Simulation summary

Within DFT-HSE06, scheelite-type lead(II) molybdate is found to have a calculated band gap of 3.61 eV.
Within DFT-r2SCAN, CoRhAs in Pnma is found to have a calculated band gap of 0.00 eV.
Within DFT-r2SCAN, ScF2 in Fm-3m (no spin) is found to have a calculated band gap of 0.00 eV.
Ta₂Al₂C in P3̄m1 was studied in DFT-r2SCAN, where its calculated band gap equals 0.00 eV.
Sr₈As₅Cl in I4̄ was studied in G0W0 with spin-orbit coupling, where its calculated band gap equals 2.12 eV.
Within DFT-r2SCAN, cubic tricobalt tetraselenide is found to have a calculated band gap of 0.34 eV.
HgZn₇Sn₈As₁₆ in I4̄ was studied in HSEsol, where its calculated band gap equals 0.57 eV.
Within HSE06+D3, Er2SnI2 in R-3m (remark: 4f levels left out) is found to have a calculated band gap of 0.21 eV.
Within DFT-HSE06, Cu2CdSn3S8 in R-3m is found to have a calculated band gap of 1.52 eV.
GaAl4As5 in Imm2 was studied in DFT-r2SCAN, where its calculated band gap equals 1.79 eV.
Within r2SCAN+rVV10, BaBiBS₄ in C2/m is found to have a calculated band gap of 2.20 eV. When BaBiBS4 (C2/m) is measured, the band gap is 2.34 eV (experimental value quoted from Geng et al.).
As4S4 in C2/c was studied in DFT-HSE06, where its calculated band gap equals 2.37 eV. When As4S4 (realgar, P21/c) is measured, the optical gap is 2.4 eV (photoconductivity).